Computed values

With mBJ, we obtain for Cs3Tl2GaO6 [C2/m, #12] a mean electron mass of 0.39 electron masses.

Calculations on the Cd_Ga defect in Zr2GaC [R-3m, #166] (14.3% Cd-doped) with DFT-PBEsol yield a density of states within about 0.4 eV of the Fermi level of 0.417 states/eV per atom.

With DFT-HSE06, we obtain for Re substituting for Zr in ZrV2O7 [Pa-3] (1 in 4) (remark: doubtful: the run may have ended in a false, metastable or unconverged electronic or spin state) a calculated gap between filled and empty levels of 0.000 eV.

Calculations on the V_Ga[0] defect in InGaSSe [C2/m, #12] (24-atom host supercell) with GW (G0W0@r2SCAN) yield a calculated widest gap near the Fermi level of 1.277 eV.

With DFT-HSE06, we obtain for the O_i[0] defect in In2AlP2As [Cm, #8] (36-atom cell, chemical potentials of the pure elements) a defect formation energy of -2.2 eV.

With DFT-HSE06, we obtain for Mn2Zn5(100) [C2/c, #15] (11.7 Å thick layer) (remark: not the ground state; doubtful: it includes the strain energy of another functional's geometry) a surface energy of 1.0 J/m².

With DFT-HSE06, we obtain for NaYTl2Cl6(11-20) [R-3, #148] (11.3 Å thick layer) an ionization potential of 7.5 eV.

With DFT-PBEsol, we obtain for RbLuO2 [P63/mmc, #194] a lowest optical phonon at the zone centre (negative if imaginary) of 40.11 cm⁻¹, a mean electronic relative permittivity of 3.913, a long-wavelength refractive index (mean over directions) of 1.978 and a birefringence (extraordinary less ordinary index) of -0.101.

With WC, we obtain for the (110) surface of Mo8Ru [I4/mmm] (19.8 Å film) a calculated band gap of 0.0 eV.

With DFT-HSE06, we obtain for Cd4MgS3TeSe [Cm, #8] a volume of 28 Å³ per atom.

Calculations on the Se_Te[0] defect in a sheet of ordered MoSe1.5Te0.5 (36-atom host supercell) with DFT-r2SCAN (remark: doubtful) yield an ionization potential of 5.6 eV.

Calculations on Ag2TeS [Cmc21] with DFT-r2SCAN yield a density of states within about 0.4 eV of the Fermi level of 0.110 states/eV per atom.

With HISS, we obtain for MnAg7AuCu2 [Cm, #8] (remark: doubtful: it includes the strain energy of another functional's geometry) an energy of mixing from MnAu8Cu2 and MnAg8Cu2 in the C2/m structure of -14.22 meV/atom.

Calculations on the Cd_Al defect in AlNbO4 [I41md, #109] (sublattice concentration 1/6) with DFT-HSE06 (remark: doubtful) yield a calculated widest gap near the Fermi level of 2.008 eV.

With SCAN+rVV10, we obtain for the V_Pt[0] defect (4-fold site) in Ca2RhPt3Si4 [P-4m2, #115] (40-atom host supercell) a density of states within about 0.4 eV of the Fermi level of 0.386 states/eV per atom.

Calculations on ScNi2Ga(110) [Fm-3m, #225] (4.2 Å thick layer) with DFT-HSE06 yield a calculated band gap of 0.0 eV.

Calculations on anatase TiO2(101) [I41/amd, #141] (10.5 Å thick layer) with DFT-PBEsol yield an electron affinity of 5.0 eV. In the lab, TiO2 (anatase, I41/amd) shows an electron affinity of 4.1 eV (conduction band minimum relative to vacuum).

Calculations on the Ti_Ge defect in orthorhombic perovskite ZnGeO3 (12.5% Ti-doped) with DFT-HSE06 yield a calculated widest gap near the Fermi level of 4.320 eV and a calculated gap between filled and empty levels of 4.320 eV.

Calculations on a two-dimensional (2D) nanosheet of GeRhTe3 with HSEsol yield a calculated widest gap near the Fermi level of 1.095 eV and a calculated gap between filled and empty levels of 1.095 eV.

With LAK, we obtain for HfSnGeSiO8 [Imm2] a hole mass (harmonic mean over directions) of 1.652 m_e.

Calculations on ordered HfTe1.5Se2.5 [Pm, #6] with DFT (LDA) (remark: doubtful: it includes the strain energy of another functional's geometry) yield an energy of formation of -0.7 eV per atom.

With DFT-r2SCAN, we obtain for the Mg_Li defect (site 1 of 3) in Li2PtO3 [C2/m, #12] (sublattice concentration 1/12) a calculated widest gap near the Fermi level of 2.120 eV and a calculated gap between filled and empty levels of 0.000 eV. When undoped Li2PtO3 (C2/m) is measured, the band gap is 2.3 eV (UV-visible reflectance).

With DFT-HSE06, we obtain for Cr2AlC(11-20) [R-3m, #166] (5.6 Å thick layer) a net moment of 1.3 μB per atom.

Calculations on a (010) film of AuAg4Sn (about 9 Å thick (on the ordered crystal's own axes)) with DFT (LDA) yield a work function of 4.7 eV.

Calculations on Mg6Sn5Bi(001) [Immm, #71] (14.5 Å thick layer) with DFT (LDA) (remark: doubtful: the cells may differ in a second way, such as a distortion that only some of them made, so their differences needn't come from the stated change) yield a density of states within about 0.2 eV of the Fermi level of 0.400 states/eV per atom.

With DFT-r2SCAN, we obtain for Mg3Y2Co2 [Cmmm] a density of states within about 0.4 eV of the Fermi level of 0.765 states/eV per atom.

With PET-MAD-S 1.6 (machine-learned potential), we obtain for PtPd3As [C2/m, #12] a volume of 16 Å³ per atom.

With DFT-r2SCAN, we obtain for Nb2Al3Pt3 [Pmmn, #59] a lattice constant a of 3.930 Å, a lattice constant b of 8.139 Å, a lattice constant c of 7.847 Å, a density of 11.27 g/cm³, a mean distance to the nearest neighbour of 2.666 Å and a mean distance from Nb to its 12 nearest neighbours of 2.814 Å.

Calculations on Se substituting for Te (site 1 of 3) in Sc4STe5 [P-1] (1 in 15) with OFR2 (remark: doubtful: it includes the strain energy of another functional's geometry) yield a substitution energy of -0.7 eV.

With DFT-r2SCAN, we obtain for ordered W0.875Mo0.125N [P2, #3] a density of states within about 0.4 eV of the Fermi level of 0.499 states/eV per atom.

Calculations on a neutral Nb vacancy (4-fold site) in BaNb5O8 [P4/m] (28-atom cell) with DFT-PBEsol yield a density of states within about 0.4 eV of the Fermi level of 0.246 states/eV per atom.

With DFT-HSE06, we obtain for RuIr4Co3(110) [P4/mmm, #123] (3.7 Å thick layer) a net moment of 1.3 μB per atom.